Simulation summary

Calculations on IrInO₄ (No. 109) with MACE-MPA-0 (machine-learned potential) yield a V/N of 12.2 Å3/atom.

Calculations on MnGe₂ (No. 69) with r²SCAN (remark: doubtful) yield a V/N of 15.6 Å3/atom.

With WC, we obtain for Cs₂NbI₆ (No. 225) a V/N of 41.1 Å3/atom.

Calculations on GeSiO₄ (No. 7) with r²SCAN yield a V/N of 15.4 Å3/atom.

With LDA, we obtain for Al₆As₅P (No. 8) a V/N of 22.0 Å3/atom.

Calculations on SrTl₂O₂ (No. 166) with LDA yield a V/N of 19.5 Å3/atom.

Calculations on GdCu₂Ge₂ (No. 139) with PET-OMat-S (machine-learned potential) yield a V/N of 17.3 Å3/atom.

Calculations on Ni6Co5Al (Immm) with PBEsol yield a V/N of 10.6 Å3/atom.

With PET-OMat-S (machine-learned potential), we obtain for Ta₂Co₃Cu₃ (No. 8) a V/N of 12.7 Å3/atom.

With r²SCAN+rVV10, we obtain for orthorhombic calcium metaplumbate a V/N of 13.5 Å3/atom.

With MACE-MPA-0 (machine-learned potential), we obtain for Ag₃AuHg₂O₈ (No. 2) a V/N of 13.7 Å3/atom.

With PBEsol, we obtain for Co₂Ag (No. 164) a V/N of 12.6 Å3/atom.

Calculations on TiAl₂ (No. 10) with MACE-MPA-0 (machine-learned potential) yield a V/N of 15.8 Å3/atom. In experiments on TiAl2 (Cmmm), the volume is 16.09 Å³/atom (diffraction).

Calculations on LaPd₄Al₃ (No. 12) with PBEsol yield a V/N of 17.3 Å3/atom.

With HSE06, we obtain for PdNi₂B (No. 63) (remark: doubtful: it relaxed to a cell whose proportions differ from the given one's by over 8%) a V/N of 10.3 Å3/atom.

With SevenNet-0 (machine-learned potential), we obtain for FePt4Pd4 (I4/mmm) a V/N of 15.1 Å3/atom.